{"formula": "zinc-blende ZnS", "sg": "F-43m", "measured": "highest zone-centre phonon = 276.9 cm⁻¹ (inelastic neutron scattering at room temperature)", "xc": "LDA", "remark": "without LO-TO splitting", "highest phonon wavenumber at q = 0 (without LO–TO splitting) [cm-1]": 291}
{"formula": "wurtzite CdSe", "sg": "P63mc", "xc": "GGA-PBE", "remark": "without LO-TO splitting", "highest phonon wavenumber at q = 0 (without LO–TO splitting) [cm-1]": 173}
{"formula": "cubic ZrO2", "sg": "Fm-3m", "measured": "ZrO2 (monoclinic, P21/c): highest zone-centre phonon = 757 cm⁻¹ (highest Raman-active mode, Raman spectroscopy)", "xc": "B3LYP", "remark": "without LO-TO splitting", "highest phonon wavenumber at q = 0 (without LO–TO splitting) [cm-1]": 567}
{"formula": "CuAs2O4", "sg": "P4_2/mbc", "measured": "highest zone-centre phonon = 806.4 cm⁻¹ (tetragonal trippkeite (schafarzikite type), 295 K, Raman spectroscopy)", "xc": "vdW-DF-cx", "remark": "without LO-TO splitting", "highest phonon wavenumber at q = 0 (without LO–TO splitting) [cm-1]": 741}
{"formula": "chalcopyrite CuGaS2", "sg": "I-42d", "measured": "highest zone-centre phonon = 372 cm⁻¹ (chalcopyrite, Raman spectroscopy)", "xc": "r2SCAN+D4", "remark": "without LO-TO splitting", "highest phonon wavenumber at q = 0 (without LO–TO splitting) [cm-1]": 368}
{"formula": "ZrS3", "sg": "P2_1/m", "measured": "highest zone-centre phonon = 530 cm⁻¹ (ZrSe3 type, Ag mode, S-S pair stretch, Raman)", "xc": "LDA", "remark": "without LO-TO splitting", "highest phonon wavenumber at q = 0 (without LO–TO splitting) [cm-1]": 509}
{"formula": "LiH", "sg": "Fm-3m", "measured": "highest zone-centre phonon = 590.4 cm⁻¹ (zone-centre TO phonon)", "xc": "r2SCAN0", "remark": "without LO-TO splitting", "highest phonon wavenumber at q = 0 (without LO–TO splitting) [cm-1]": 614}
{"formula": "TmPO4", "sg": "I4_1/amd", "measured": "highest zone-centre phonon = 1061 cm⁻¹ (295 K, micro-Raman)", "xc": "B3LYP", "remark": "without LO-TO splitting", "highest phonon wavenumber at q = 0 (without LO–TO splitting) [cm-1]": 1055}